Q: What does r2SCAN+rVV10 give for OsCs2Cl4F2 (I4/mmm, tetragonal)?
A: The volume per atom is 27 Å³/atom.

Task: estimate the r2SCAN+rVV10 result for NbNiSe3 (P21/m).
Answer: volume per atom 21 Å³/atom

Q: What does r2SCAN+U give for MnCoP2O7 (P1, triclinic)?
A: The volume per atom is 11 Å³/atom.

Q: What does DFT (r2SCAN) give for Ta2EuRaO7 (Immm, orthorhombic)?
A: The volume per atom is 15 Å³/atom.

Q: What does DFT (r2SCAN) give for NpNiKS3 (Cmcm, orthorhombic)?
A: The volume per atom is 24 Å³/atom.

Q: What does DFT (r2SCAN) give for ZnNiY2C (P4/mmm, tetragonal)?
A: The volume per atom is 18 Å³/atom.

Task: estimate the DFT (r2SCAN) result for SrY4S5 (C2/m).
Answer: volume per atom 22 Å³/atom

Q: What does DFT (r2SCAN) give for Ta2Nb4In3C3 (C2/c)?
A: The volume per atom is 16 Å³/atom.

Task: estimate the DFT (r2SCAN) result for AuInSn (Pnma).
Answer: volume per atom 24 Å³/atom

Task: estimate the DFT (r2SCAN) result for La11Mg9Ag4 (Cmmm).
Answer: volume per atom 30 Å³/atom

Task: estimate the r2SCAN+rVV10 result for C8H4Br6 (P21/c, monoclinic).
Answer: volume per atom 17 Å³/atom
In the lab, it shows a volume of 16.89 Å³/atom (100 K, diffraction).

Task: estimate the r2SCAN+rVV10 result for C3H6N2O (I41/a, tetragonal).
Answer: volume per atom 8 Å³/atom
In experiments on it, the volume is 7.97 Å³/atom (100 K, diffraction).

Task: estimate the r2SCAN+rVV10 result for Ra3V2Se8 (R-3m).
Answer: volume per atom 31 Å³/atom

Q: What does DFT (r2SCAN) give for Sn3Pt12Zr (P4/mmm, tetragonal)?
A: The volume per atom is 16 Å³/atom.

Task: estimate the r2SCAN+rVV10 result for Rb3Ac3NpSe8 (R-3m).
Answer: volume per atom 37 Å³/atom

Q: What does DFT (r2SCAN) give for AuAg3Pd2 (Cmmm, orthorhombic)?
A: The volume per atom is 16 Å³/atom.

Task: estimate the r2SCAN+rVV10 result for PmTeCl (P4/nmm, tetragonal).
Answer: volume per atom 27 Å³/atom

Q: What does DFT (r2SCAN) give for MnRhPdCu (Pma2)?
A: The volume per atom is 14 Å³/atom.

Q: What does r2SCAN+rVV10 give for Ba2Pt (R-3m)?
A: The volume per atom is 44 Å³/atom.

Q: What does DFT (r2SCAN) give for Ti4NbRh5 (P4/mmm)?
A: The volume per atom is 15 Å³/atom.

Q: What does r2SCAN+rVV10 give for IrPt3Te8 (C2/m, monoclinic)?
A: The volume per atom is 25 Å³/atom.

Task: estimate the r2SCAN+rVV10 result for C24H20BrNO3 (P1, triclinic).
Answer: volume per atom 10 Å³/atom

Task: estimate the DFT (r2SCAN) result for RbNaO4 (P-1, triclinic).
Answer: volume per atom 17 Å³/atom

Task: estimate the r2SCAN+rVV10 result for Tl2MgNpS4 (P2/m).
Answer: volume per atom 25 Å³/atom